Mg₂PBr (#160), lattice parameters set to Mg₂AsBr values by LDA (VWN) -> calculated minimum vertical band gap 0.241 eV
SnGe (P-3m1) by PBEsol -> ΔH_f 0.03 eV per atom
In₄GaAs₂Sb₃ (#119) by PBE -> cell length a 4.508 Å, cell parameter along the c axis 31.83 Å, density 5.361 g/cm³, mean nearest-neighbor separation 2.738 Å
YOH (#70) by MACE-MPA-0 (machine-learned potential) -> bulk modulus K 106 GPa
MgCdZn2S4 (P3m1) by GLLB-SC -> m_h* (harmonic average over directions) 0.625 mₑ
LuPtNiSi2 (I4mm) by MACE-MPA-0 (machine-learned potential) -> bulk modulus K 149 GPa
strontium titanium oxide (#38) by HSE06 -> calculated minimum vertical band gap 4.029 eV; vs experiment: SrTiO3 (cubic perovskite, Pm-3m): smallest direct gap 3.77 eV (single crystal, 300 K, spectroscopic ellipsometry)
CoNiGeSi (#26) by LDA -> density of states within about 0.2 eV of the Fermi energy 0.340 states/eV per atom
CuInSSe (#160), uniaxial [11-20] strain of +1% by PBE -> strain energy 0.388 meV per atom, applied uniaxial stress (σ > 0 for tension) 0.647 GPa
LiInCo₂O₄ (#12), lattice parameters set to LiAgCo₂O₄ values by RPBE -> net spin moment 0.75 μB per atom
Fe₂ZrSi₂ (#139), biaxially strained by -1.2% in the (001) plane by PBEsol -> volume 13.4 Å3/atom
yttrium orthoscandate (#156) by LAK -> calculated energy gap 4.19 eV; vs experiment: YScO3 (phase not stated): band gap 5.8 eV (film, co-sputtered on Ge)